Q: What does SevenNet-0 (machine-learned potential) give for SrCaPtAu in C2, monoclinic?
A: The V/N is 26 Å³ per atom.

Q: What does MACE-MPA-0+D3(BJ) (machine-learned potential) give for Na4Cl3Br in Pm-3m, cubic?
A: The V/N is 23 Å³ per atom.

Q: What does r2SCAN meta-GGA give for AuSiAs in R3m, rhombohedral (+3% [11-20] uniaxial strain)?
A: The V/N is 23 Å³ per atom.

Q: What does r2SCAN meta-GGA give for Ba2AgSb in R3m, rhombohedral?
A: The V/N is 45 Å³ per atom.

Task: estimate the rVV10 result for ZrTiSnSe6 in P3m1, trigonal (+1% [0001] uniaxial strain).
Answer: V/N 25 Å³ per atom

Experimentally, unstrained Cu3AsS4 (Pmn21) has a volume of 18.46 Å³/atom (diffraction).
Q: What does HSE03 give for luzonite Cu3AsS4 (+2% [100] uniaxial strain)?
A: The V/N is 19 Å³ per atom.

Q: What does rev-vdW-DF2 give for WTe2 in R3m, rhombohedral ((0001) plane strained biaxially by +1.5%)?
A: The V/N is 26 Å³ per atom.

Q: What does HSE12s give for VW2NbC4 in Cmmm, orthorhombic?
A: The V/N is 10 Å³ per atom.

Q: What does r2SCAN-L give for Ta3V2CN4 in P-6m2, hexagonal?
A: The V/N is 10 Å³ per atom.

Q: What does MACE-MPA-0 (machine-learned potential) give for ZrNbCN in P4/mmm, tetragonal?
A: The V/N is 12 Å³ per atom.

Measurements on unstrained MgV2O6 (C2/m) find a volume of 11.28 Å³/atom (diffraction).
Task: estimate the GGA-PBEsol result for MgV2O6 in C2/m, monoclinic ((001) plane strained biaxially by -0.8%) (remark: doubtful: this method may have relaxed the cell to another structure than the given one).
Answer: V/N 13 Å³ per atom

Q: What does LDA+SOC give for Cs2NaNbSe4 in I-42m, tetragonal?
A: The V/N is 32 Å³ per atom.

Q: What does GGA-PBEsol give for Ta2V3 in Fmmm?
A: The V/N is 15 Å³ per atom.

Task: estimate the HSE06 hybrid DFT result for Re5Ga in Cmmm, orthorhombic.
Answer: V/N 15 Å³ per atom

Q: What does HSE06 hybrid DFT give for Ca2PdNiZn in Imm2, orthorhombic (20 GPa)?
A: The V/N is 17 Å³ per atom.

Q: What does GGA-PBEsol give for K2NaRhH6 in P-3m1?
A: The V/N is 16 Å³ per atom.